- tetragonal strontium thorium vanadium oxide SrThV2O8 (space group I-4m2, #119): r2SCAN magnetic moment 0.00 μB per atom
- Tb3NbO7 (space group Cmcm): G0W0 from r2SCAN (remark: 4f levels left out) computed electronic energy gap Eg in the G0W0 approximation 4.83 eV
- Y3Ni2In3 (space group P-62m), (11-21) surface: r2SCAN r²SCAN adsorption energy of O -2.36 eV
- Sr3WN4 (space group Pmn21), (120) surface: r2SCAN surface energy σ 0.76 J/m²
- triclinic ordered Ba1.875Sr0.125TeO5 (space group P1, #1): r2SCANh computed VBM–CBM gap 4.29 eV
- eulytine (Bi4Si3O12), start: r²SCAN: GW (G0W0 from r2SCAN) computed VBM–CBM gap 6.15 eV [observed: optical gap 4.35 eV (single crystal, transmission cut-off wavelength)]
- (010) orthorhombic magnesium mercury cadmium telluride Mg7HgCd24Te32 surface (space group Fmm2, #42): r2SCAN surface energy σ 0.29 J/m²
- (0001) rhombohedral As3Te4 surface (space group R-3m, #166): r2SCAN+rVV10 surface energy σ 0.21 J/m²
- CaAl2Si2-type BaMg2As2 (space group P-3m1): r2SCAN smallest principal value of the conduction-band effective mass tensor 0.30 m_0, m*e along the heaviest axis 1.59 m_0, splitting between the lowest and next conduction bands at the conduction band minimum 2.47 eV, smallest splitting between the lowest and next conduction bands near the conduction band minimum 1.68 eV, absolute CBM offset between spin channels 0.00 eV, hole effective mass in the lightest direction 0.55 m_0
- triclinic Cu15Hg8ReSi8Te24S8 (space group P1, #1): HSE06 computed VBM–CBM gap 0.41 eV
- rhombohedral barium silver oxide Ba6AgO2 (space group R-3, #148): r2SCAN+rVV10 magnetic moment 0.18 μB per atom
- orthorhombic strontium palladium germanide Sr2PdGe3 (space group Fmmm, #69): r2SCAN ρ_calc 5.64 g/cm³, signed distance to the hull of all other phases (positive above) -46 meV/atom, E_coh 3.97 eV atom⁻¹, D(EF) 0.36 per eV per atom
- hollandite-type AgMn4O8: HSE06 volume per atom 10.6 Å^3/atom
- Tl2Ca3Br8 (space group C2/m): HSE06 computed minimum direct energy gap 5.03 eV
- rhombohedral platinum silver antimonide Pt9Ag17Sb (space group R3m, #160): r2SCAN bulk elastic modulus 143 GPa
- (01-15) rhombohedral titanium nitride Ti3N2 surface (space group R-3c, #167): r2SCAN workfunction 3.18 eV
- Sm2Au2Hg (space group P4/mbm): r2SCAN+rVV10 volume per atom 23.8 Å^3/atom
- monoclinic ordered CdGeAs0.5P1.5 (space group C2, #5): DD-RSH-CAM with spin-orbit coupling computed VBM–CBM gap 1.37 eV
- (001) monoclinic Pb3(BO3)2 surface (space group C2/m, #12): r2SCAN+rVV10 semilocal EA 2.30 eV, ionisation potential from a semi-local functional 5.32 eV
- orthorhombic Cd(OH)F (space group Pmn21, #31): HSE06+D3 volume per atom 11.4 Å^3/atom
- triclinic Fe2(CH4N2S)2(NO)4(S2O3) (space group P-1, #2): r2SCAN+rVV10 ρ_calc 2.15 g/cm³, signed distance to the hull of all other phases (positive above) 337 meV/atom, E_coh 4.12 eV atom⁻¹
- triclinic lanthanum tin vanadium oxide La17Sn6VO36 (space group P1, #1): HSE06 computed VBM–CBM gap 3.01 eV
- orthorhombic ZrAs4O12 (space group Pbcn, #60): r2SCAN ρ_calc 3.43 g/cm³, signed distance to the hull of all other phases (positive above) 79 meV/atom, E_coh 4.64 eV atom⁻¹
- Sr2Rh3As3 (space group Immm), (116) surface: r2SCAN workfunction 3.78 eV